At the PBE0@PBE level, tetragonal strontium hafnate (I4/mcm, no. 140) shows a computed smallest direct gap of 6.603 eV. When SrHfO3 (Pnma) is measured, the band gap is 6.1 eV (film, spectroscopic ellipsometry).
According to DFT-PBEsol, ordered Ge0.75Si0.25O2 (C2, no. 5) (+3% [100] uniaxial strain) has a hole mass (harmonic mean over directions) of 2.943 m_e.
At the HSE06@PBE level, Cd8SSe7 (Pm) (+4.5% shear strain between [100] and [001]) shows a computed smallest direct gap of 1.446 eV.
According to EAM (force field), ordered W0.375Mo0.625 (P2/m, no. 10) has a volume of 15.8 Å³/atom.
At the HSE06@PBE level, AgAlZr2O6 (Pmm2, no. 25) (at p = 5 GPa) shows a computed smallest direct gap of 3.216 eV.
According to DFT-PBE, an isolated sheet of ordered SnS0.5Se0.5 (ε_yy = +3.2%, other strain components zero, y in-plane and ⊥ shortest lattice vector) has an electron affinity of 3.43 eV.
At the revPBE level, ScGa2AlN4 (P-42m, no. 111) shows a mean electron effective mass of 0.26 m_e.
According to DFT-PBEsol, PbSn4Se5 (I4/mmm, no. 139) ((001) biaxial strain, ε = -0.8%) has a strain normal to the (001) plane of 0.130 %.
According to PBE+D3, Cu4NH (P-43m, no. 215) ((001) biaxial strain, ε = +2.4%) has a volume of 10.9 Å³/atom.
At the PBE+D3 level, InGaNAs (P3m1, no. 156) shows a density of states within about 0.2 eV of the Fermi level of 0.112 states/eV per atom, a shear modulus (Hill average) of 31.09 GPa, a Young's modulus (Hill average) of 83.02 GPa, an elastic constant C11 of 128.0 GPa, an elastic constant C12 of 74.08 GPa and an elastic constant C13 of 44.25 GPa.
At the DFT-PBE level, ScNaF4 (R-3m, no. 166) (+0.8% [0001] uniaxial strain) (remark: doubtful) shows a hole mass (harmonic mean over directions) of 2.916 m_e.
According to DFT-PBE, fluorite-type PtSn2 has a formation energy of -0.44 eV/atom.
According to revPBE+D3(BJ), magnesium oxide has a formation energy of -2.83 eV/atom. As measured, it has a formation enthalpy of -601.7 kJ/mol, or -3.1181 eV/atom (298 K, coarse-crystalline).
According to PBE+D3(BJ), Tl2Al2SSe3 (P3m1) (-1.6% uniaxial strain along [1-100]) has a lattice constant a of 3.826 Å, a lattice constant c of 16.21 Å, a density of 5.852 g/cm³, a mean distance to the nearest neighbour of 2.545 Å, a shortest distance from Al to its first shell of neighbours of 2.462 Å and a longest distance from Al to its first shell of neighbours of 2.641 Å.
According to DFT-PBEsol, SrCaSn2O6 (Fm-3m) has a bulk modulus of 159 GPa.
According to EAM (force field), Co9PtNi2 (P4/mmm, no. 123) has an elastic constant C44 of 98.99 GPa, a Poisson's ratio (Hill average) of 0.346, a longitudinal speed of sound in a polycrystal of 5.047 km/s, a transverse speed of sound in a polycrystal of 2.447 km/s and an elastic Debye temperature of 364.4 K.
According to DFT-PBEsol, LiPtIn2 (Fm-3m) has a mean distance to the nearest neighbour of 2.817 Å, a lattice constant a of 6.506 Å and a mean distance from the In site to its 8 nearest neighbours of 2.817 Å.
At the r2SCAN+rVV10 level, InBN2 (P-62m, no. 189) shows a volume of 12.2 Å³/atom.
According to AM05, RbCuAlN2 (P-4m2, no. 115) has a computed band gap of 0.00 eV.
According to DFT-PBEsol, wurtzite Si0.5Ge0.5 (-2.25% [1-100] uniaxial strain, lateral dimensions fixed) (remark: without LO-TO splitting) has a highest zone-center phonon frequency of 416 cm-1. Experiment gives Si0.5Ge0.5 (diamond-type random alloy, Fd-3m) a highest zone-centre phonon of 490 cm⁻¹ (film, 300 K, Raman scattering).
According to DFT-PBEsol, CoPdSi2 (P2_1, no. 4) (under biaxial strain of +2% in the (001) plane, other dimensions fixed) has a mean distance to the nearest neighbour of 2.396 Å, a shortest distance from Co to its first shell of neighbours of 2.365 Å and a longest distance from Co to its first shell of neighbours of 2.922 Å.
According to DFT-PBEsol, Pd3Cu (Cmmm, no. 65) ((001) biaxial strain, ε = +1.6%) has a density of states within about 0.2 eV of the Fermi level of 1.128 states/eV per atom, a mean Fermi velocity of 3.334 10⁵ m/s and a mean in-plane stress, positive in tension of 4.947 GPa.
At the AM05 level, CaY2CrO6 (R-3, no. 148) shows a net magnetic moment of 0.20 μB/atom.
At the GLLB-SC level, ordered Sn0.5Ge0.5N (Ima2, no. 46) ((001) biaxial strain, ε = -2.25%) shows a mean electron effective mass of 0.28 m_e.